Simulation summary

When Se2Th in Amm2, orthorhombic is calculated with rev-vdW-DF2, the atomic volume is 25.4 Å^3/atom. When Se2Th (Pnma) is measured, the volume is 25.41 Å³/atom (diffraction).
When S2Sn in C2/m, monoclinic is calculated with HSE06+D3, the atomic volume is 23.3 Å^3/atom.
We ran r2SCAN on Cs2LaS4Y in R-3m, rhombohedral and found that its atomic volume is 31.0 Å^3/atom.
We ran r2SCAN on CuGa4Mo in I4/mmm, tetragonal and found that its atomic volume is 17.4 Å^3/atom.
We ran r2SCAN+rVV10 on Br5HK2 in Fmmm, orthorhombic and found that its atomic volume is 30.3 Å^3/atom.
When fresnoite-type Ba2Ge2O8Ti in P4bm, tetragonal is calculated with r2SCAN, the atomic volume is 15.8 Å^3/atom. When Ba2Ge2O8Ti (Cmm2) is measured, the volume is 15.61 Å³/atom (diffraction).
When LaNNi in P42/mmc, tetragonal is calculated with r2SCAN, the atomic volume is 16.4 Å^3/atom.
When Sc2PtAu in P4/mmm is calculated with r2SCAN, the atomic volume is 18.5 Å^3/atom.